Formula & Symmetry & Case & Method & Remark & Result & expt. \\
\hline
WCrO6 & Pm & - & PBE+D3(BJ) & - & average volume per atom 15 A^3/atom & - \\
Cs₆AuCuO₂ & P6̄m2 & - & DFT-PBEsol & - & calculated minimum direct energy gap 1.494 eV & - \\
AlBAsSb & R3m & -0.75% biaxial strain in the (0001) plane & PBE+D3(BJ) & - & average volume per atom 21 A^3/atom & - \\
ZnGeN₂ & P6̄m2 & - & LDA (VWN) & - & near-Fermi-level density of states (DOS, window half-width ≈ 0.2 eV) 0.336 states/eV per atom & - \\
HfS₂ & - & two-dimensional structure, +2% uniaxial strain along the shortest lattice vector & DFT-PBE & - & calculated E_gap 1.4 eV & - \\
BeZn₃Te₄ & Cc & - & DFT-PBE & - & E_f -0.4 eV atom⁻¹ & - \\
ordered GaAs₀.₇₅P₀.₂₅ & P4̄3m & - & DFT-PBE & - & crystal density 4.831 g/cc; avg. NN distance rNN 2.438 Å; a-axis lattice constant 5.685 Å; average Ga-site bond length (4 nearest neighbors) 2.462 Å & - \\
SiO₂ & P6₄22 & +1.5% (0001) biaxial strain & PBE0@PBE & - & calculated E_gap 8.1 eV & unstrained SiO2 (amorphous): band gap = 8.8 eV (photoconductivity threshold taken as the gap) \\
ScIn₂AlN₄ & P4̄2m & lattice parameters set to ScGa₂AlN₄ values & DFT-PBE & - & effective mass of electrons 0.28 m₀ & - \\
beta-Si₃N₄ & - & under uniaxial strain of +2.4% in the [11̄00] direction & PET-OMat-S (machine-learned potential) & - & average volume per atom 11 A^3/atom & unstrained Si3N4 (P63/m): volume = 10.40 Å³/atom (295 K, diffraction) \\
AlB2-type MgB2 & P6/mmm & - & PW91 & - & near-Fermi-level density of states (DOS, window half-width ≈ 0.2 eV) 0.235 states/eV per atom; average band velocity magnitude at EF 8.291 10⁵ m/s; orientationally averaged unscreened plasma frequency 7.014 eV; unscreened plasma energy in the basal plane 7.126 eV; unscreened plasma frequency along c 6.783 eV; directionally averaged resistivity–mean free path product 9.105 10⁻¹⁶ Ω m² & plasma energy = 6.3 eV (in the basal plane, 295 K, ellipsometry and reflectivity), plasma energy = 6.3 eV (roughly, along c, from the spectral weight below 1.7 eV, at room temperature, by ellipsometry and reflectivity, on a single crystal) \\
CuAl₃ & P3̄m1 & - & PBE+D3(BJ) & - & near-Fermi-level density of states (DOS, window half-width ≈ 0.2 eV) 0.337 states/eV per atom; average band velocity magnitude at EF 10.02 10⁵ m/s & - \\
Ga₅AlN₆ & P3m1 & -2.4% (0001) biaxial strain & DFT-PBEsol & - & average volume per atom 11 A^3/atom & - \\
TbCo₄B₄ & P4₂/nmc & - & DFT-PBE & - & average volume per atom 10 A^3/atom & - \\
PbSi₄C₃Ge₂ & P3m1 & - & DFT (LDA) & - & E_f 0.1 eV atom⁻¹ & - \\
Li₂AgAlN₂ & Pmn2₁ & under 12 GPa pressure & PBE0@PBE & - & calculated minimum direct energy gap 1.973 eV & - \\
Ge₂Si & P3m1 & - & DFT-PBE & - & ΘD (elastic) 408.6 K & - \\
In3GaSe4 & I-42m & - & DFT-PBEsol & - & minimum optical phonon frequency ω_min at the Γ point (imaginary modes negative) -29.49 1/cm & - \\
B₂NAs & P3m1 & - & GFN1-xTB (tight binding) & - & K0 231 GPa & - \\
ScInN2 & P3m1 & +0.75% biaxial strain in the (0001) plane & DFT (r2SCAN) & - & energy relative to the unstrained structure 1.019 meV/atom; average in-plane stress (σxx + σyy)/2 (tensile > 0) 1.520 GPa & - \\
Ag₅PS₄I₂ & Amm2 & +1% (001) biaxial strain & HSE06@PBE & - & calculated minimum direct energy gap 2.405 eV & - \\
SnCr2O4 & Ama2 & - & DFT (r2SCAN) & - & net magnetization 0.9 μB per atom & - \\
AgAu2Sn & F-43m & - & DFT-PBEsol & - & near-Fermi-level density of states (DOS, window half-width ≈ 0.2 eV) 0.272 states/eV per atom; average band velocity magnitude at EF 9.416 10⁵ m/s & - \\
LaErPAs & R3m & - & DFT-PBE & - & a-axis lattice constant 4.200 Å; c-axis lattice parameter 20.51 Å; crystal density 6.552 g/cc; avg. NN distance rNN 2.925 Å; shortest P–X distance (X in the first shell) 2.890 Å; maximum first-shell bond length around phosphorus 2.987 Å & - \\
GeSc₂Se₂Te₂ & I4̄m2 & -2.4% (001) biaxial strain & DFT (r2SCAN) & - & average volume per atom 25 A^3/atom & - \\
SnTi2O6 & C2 & - & WC & doubtful & effective mass of electrons 1.94 m₀ & - \\
HfZr₂O₆ & P3̄m1 & under 2 GPa pressure & DFT-PBE & - & effective mass of electrons 0.93 m₀ & - \\
MgZnO2 & P3m1 & +1% biaxial strain in the (0001) plane & DFT (r2SCAN) & - & energy relative to the unstrained structure 1.477 meV/atom; average in-plane stress (σxx + σyy)/2 (tensile > 0) 1.973 GPa & - \\
ordered Hf₀.₅Ti₀.₅O₂ & Pc & under uniaxial strain of -0.5% in the [100] direction & DFT-PBE & - & maximum first-shell bond length around oxygen 2.181 Å; average transverse strain 0.153 % & - \\
Rb₃BrI₂ & P3̄m1 & - & MACE-MPA-0 (machine-learned potential) & - & minimum optical phonon frequency ω_min at the Γ point (imaginary modes negative) 33.96 1/cm & - \\
Cu2Ag4GaSi & R-3m & - & DFT (LDA) & - & near-Fermi-level density of states (DOS, window half-width ≈ 0.2 eV) 0.278 states/eV per atom & - \\
K3B2Nb3O12 & P31m & +2.4% biaxial strain in the (0001) plane, other dimensions held & SevenNet-l3i5 (machine-learned potential) & - & energy relative to the unstrained structure 17.39 meV/atom; average in-plane stress (σxx + σyy)/2 (tensile > 0) 7.982 GPa & - \\